Simulation summary

At the HSE06 level, MgZn2O3 in Imm2 shows a computed band gap of 3.19 eV. In experiments on MgZn2O3 (alloy, P63mc), the band gap is 3.99 eV (film, optical transmission). At the HSE06 level, Mg2Nd3O14Sb3 in R-3m, #166 (remark: 4f levels left out) shows a computed band gap of 4.65 eV. According to HSE06, ReOs6Ir in Pmm2 has a computed band gap of 0.00 eV. According to r2SCAN, CTa3V3 in P4/mmm, #123 has a computed band gap of 0.00 eV. According to an optimally tuned hybrid with spin-orbit coupling, AlAsO4 in Cmmm has a computed band gap of 4.53 eV. According to HSE06, AsB3CuSr in I4/mmm, #139 has a computed band gap of 0.00 eV. According to an optimally tuned hybrid with spin-orbit coupling, Li2Ga3AlAs2Te4 in Cm has a computed band gap of 1.75 eV. At the HSE06 level, VS (vanadium(II) sulfide) in P63/mmc, #194 shows a computed band gap of 2.67 eV. At the HSE06 level, Ge8S3Tl4 in R-3m, #166 shows a computed band gap of 0.62 eV. According to HSEsol, As2Be2Mg in P-3m1, #164 has a computed band gap of 0.94 eV. According to HSE06, Ag5NaO9Si3 in P212121, #19 has a computed band gap of 2.55 eV. At the r2SCAN level, KUS3 in Pnma shows a computed band gap of 1.16 eV.